DFT results

With SevenNet-0 (machine-learned potential), we obtain for monoclinic Cd₄Hg₂S₃Se₂Te [Cm, No. 8] (-1.2% biaxial strain in the (001) plane) a cell volume per atom of 28.9 Å^3/atom. With HSEsol+SOC, we obtain for orthorhombic Cd₃HgS₂Se₂ [Pmm2, No. 25] a cell volume per atom of 26.2 Å^3/atom. With optB86b-vdW, we obtain for hexagonal Pt₃Ta₄ [P6/mmm, No. 191] a cell volume per atom of 16.8 Å^3/atom. With PET-OMat-S (machine-learned potential), we obtain for HfZrZn [P63/mmc] a cell volume per atom of 19.8 Å^3/atom. With PBEsol, we obtain for orthorhombic Au₂BaSnTe₄ [I222, No. 23] a cell volume per atom of 32.8 Å^3/atom. With PET-OMat-S+D3(BJ) (machine-learned potential), we obtain for HfO2 [Pmn21] a cell volume per atom of 11.1 Å^3/atom. In the lab, HfO2 (P21/c) shows a volume of 11.53 Å³/atom (diffraction). With PBEsol, we obtain for orthorhombic Br₃Cl₂Cs₂ISn₂ [Amm2, No. 38] a cell volume per atom of 38.0 Å^3/atom. With LDA, we obtain for Co7Cu [Fm-3m] a cell volume per atom of 10.1 Å^3/atom. Calculations on WC-type BRu with MS2 yield a cell volume per atom of 9.9 Å^3/atom. Calculations on tetragonal AuCoSn₄ [P4/mmm, No. 123] with HISS yield a cell volume per atom of 21.5 Å^3/atom. With PBEsol, we obtain for rhombohedral GaNZr₂ [R3̄m, No. 166] a cell volume per atom of 15.7 Å^3/atom. With LDA, we obtain for rock-salt ScSe [Fm-3m] (+0.75% biaxial strain in the (110) plane) a cell volume per atom of 19.2 Å^3/atom. Measurements on unstrained ScSe (Fm-3m) find a volume of 20.09 Å³/atom (diffraction).